Calculated properties

InNb6Si (space group Pm-3, no. 200) by GGA-PBEsol -> density 8.457 g/cm³, mean distance to the nearest neighbour 2.583 Å, lattice constant a 5.161 Å, mean distance from the Si site to its 12 nearest neighbours 2.864 Å
ReSe4Sn (space group P-6m2, no. 187) by PBE+D3(BJ) -> density 7.714 g/cm³, mean distance to the nearest neighbour 2.635 Å, lattice constant a 3.568 Å, lattice constant c 12.12 Å, mean distance from the Sn site to its 6 nearest neighbours 2.716 Å
MnNiO2 (space group I41/amd) by GGA-PBE -> density 6.008 g/cm³, mean distance to the nearest neighbour 2.112 Å, lattice constant a 4.358 Å, lattice constant c 8.478 Å, mean distance from the Ni site to its 6 nearest neighbours 2.154 Å
KTaO3 (space group Pm-3m), -1.2% biaxial strain in the (001) plane by GGA-PBEsol -> density 7.147 g/cm³, mean distance to the nearest neighbour 2.141 Å, shortest distance from Ta to its first shell of neighbours 1.971 Å, longest distance from Ta to its first shell of neighbours 2.004 Å, strain normal to the (001) plane 0.424 %; vs lab value: unstrained KTaO3 (cubic perovskite, Pm-3m): density 7.012 g/cm³
Hg2Pb3S3Se2 (space group R3m, no. 160) by GGA-PBE -> density 8.212 g/cm³, mean distance to the nearest neighbour 2.924 Å, lattice constant a 4.193 Å, lattice constant c 50.87 Å, mean distance from the Hg site to its 6 nearest neighbours 2.868 Å
strontium metaplumbate (space group Pm-3m, no. 221) by GGA-PBE -> density 7.211 g/cm³, mean distance to the nearest neighbour 2.323 Å, lattice constant a 4.290 Å, shortest distance from Pb to another atom 2.145 Å; vs lab value: SrPbO3 (orthorhombic distorted perovskite, Pnma): density 7.79 g/cm³
NbS8Sn2W (space group P3m1, no. 156) by PBE+D3(BJ) -> density 5.367 g/cm³, mean distance to the nearest neighbour 2.517 Å, lattice constant a 3.400 Å, lattice constant c 23.82 Å, mean distance from the Nb site to its 6 nearest neighbours 2.489 Å
bismuthinite (bismuth sulphide) (space group Pnma, no. 62) by GGA-PBE -> density 6.418 g/cm³, mean distance to the nearest neighbour 2.667 Å, lattice constant a 11.84 Å, lattice constant b 4.018 Å, lattice constant c 11.18 Å, mean distance from the S site to its first shell of neighbours 2.858 Å; vs lab value: density 6.81 g/cm³ (orthorhombic), a = 11.354, b = 3.991, c = 11.188 Å (diffraction, on the paper's own axes)
CNNbW (space group R3m, no. 160) by GGA-PBE -> density 11.52 g/cm³, mean distance to the nearest neighbour 2.159 Å, lattice constant a 3.147 Å, lattice constant c 15.27 Å, mean distance from the W site to its 6 nearest neighbours 2.217 Å
Al2As3Sc (space group P-6m2, no. 187) by GGA-PBEsol -> density 4.784 g/cm³, mean distance to the nearest neighbour 2.626 Å, lattice constant a 3.742 Å, lattice constant c 9.265 Å, mean distance from the As site to its 6 nearest neighbours 2.658 Å
BaSrHf2O6 (space group Imm2) by GGA-PBE -> density 7.820 g/cm³, mean distance to the nearest neighbour 2.209 Å, lattice constant a 5.889 Å, lattice constant b 8.296 Å, lattice constant c 5.894 Å, mean distance from the Hf site to its 6 nearest neighbours 2.095 Å
FH2Sc (space group P4/mmm, no. 123) by GGA-PBEsol -> density 1.828 g/cm³, mean distance to the nearest neighbour 1.952 Å, lattice constant a 3.872 Å, lattice constant c 3.997 Å, mean distance from the Sc site to its 6 nearest neighbours 1.957 Å
CAS2 (space group P-3c1, no. 165) by GGA-PBE -> density 2.686 g/cm³, mean distance to the nearest neighbour 1.709 Å, lattice constant a 5.157 Å, lattice constant c 14.93 Å, mean distance from the Al site to its 4 nearest neighbours 1.769 Å; vs lab value: CaAl2Si2O8 (anorthite, P-1): density 2.765 g/cm³ (at STP)
GePb2Sn (space group R3m, no. 160) by GGA-PBE -> density 6.864 g/cm³, mean distance to the nearest neighbour 2.834 Å, lattice constant a 4.637 Å, lattice constant c 23.60 Å, mean distance from the Pb site to its 4 nearest neighbours 2.959 Å
Ba2SrHf3O9 (space group P4/mmm) by GGA-PBE -> density 7.897 g/cm³, mean distance to the nearest neighbour 2.255 Å, lattice constant a 4.180 Å, mean distance from the Hf site to its first shell of neighbours 2.088 Å
ZnF2 (space group P6222) by GGA-PBEsol -> density 2.538 g/cm³, mean distance to the nearest neighbour 1.900 Å, lattice constant a 5.967 Å, lattice constant c 6.580 Å, mean distance from the Zn site to its 4 nearest neighbours 1.900 Å; vs lab value: ZnF2 (tetragonal, P42/mnm): density 4.95 g/cm³
cubic dirubidium telluride by GGA-PBEsol -> density 3.300 g/cm³, mean distance to the nearest neighbour 3.654 Å, lattice constant a 8.439 Å, mean distance from the Te site to its 8 nearest neighbours 3.654 Å; vs lab value: a = 8.49 Å (powder); Rb2Te (phase not stated): density 3.62 g/cm³ (pycnometric)
dipotassium hexafluorostannate (space group P-3m1, no. 164) by GGA-PBEsol -> density 3.718 g/cm³, mean distance to the nearest neighbour 2.160 Å, lattice constant a 5.883 Å, lattice constant c 4.632 Å, mean distance from the K site to its 12 nearest neighbours 2.925 Å
SmCuSn (space group P63mc) by GGA-PBEsol -> density 8.222 g/cm³, mean distance to the nearest neighbour 2.797 Å, lattice constant a 4.556 Å, lattice constant c 7.475 Å, mean distance from the Sm site to its 14 nearest neighbours 3.304 Å; vs lab value: a = 4.551 Å (single crystal, single-crystal X-ray diffraction)
ReS2Se2Ti (space group R3m, no. 160) by PBE+D3(BJ) -> density 6.793 g/cm³, mean distance to the nearest neighbour 2.448 Å, lattice constant a 3.325 Å, lattice constant c 34.94 Å, mean distance from the Ti site to its 6 nearest neighbours 2.478 Å
NbS3TeZr (space group P3m1, no. 156) by PBE+D3(BJ) -> density 5.335 g/cm³, mean distance to the nearest neighbour 2.570 Å, lattice constant a 3.429 Å, lattice constant c 12.47 Å, mean distance from the Nb site to its 6 nearest neighbours 2.495 Å
AuBiMo2O6 (space group Pmm2, no. 25) by GGA-PBEsol -> density 8.947 g/cm³, mean distance to the nearest neighbour 2.053 Å, lattice constant a 3.594 Å, lattice constant b 7.570 Å, lattice constant c 4.733 Å, mean distance from the Mo site to its 5 nearest neighbours 1.969 Å
C15 NbCr2 (space group Fd-3m), +1.2% biaxial strain in the (001) plane by GGA-PBEsol -> density 8.009 g/cm³, mean distance to the nearest neighbour 2.555 Å, shortest distance from Nb to its first shell of neighbours 2.817 Å, longest distance from Nb to its first shell of neighbours 2.982 Å, strain normal to the (001) plane -1.575 %; vs lab value: unstrained NbCr2 (Fd-3m): density 7.76 g/cm³
MoW (space group Cmmm, no. 65) by GGA-PBE -> density 14.52 g/cm³, mean distance to the nearest neighbour 2.749 Å, lattice constant a 3.170 Å, lattice constant b 4.492 Å, lattice constant c 4.492 Å, shortest distance from W to another atom 2.749 Å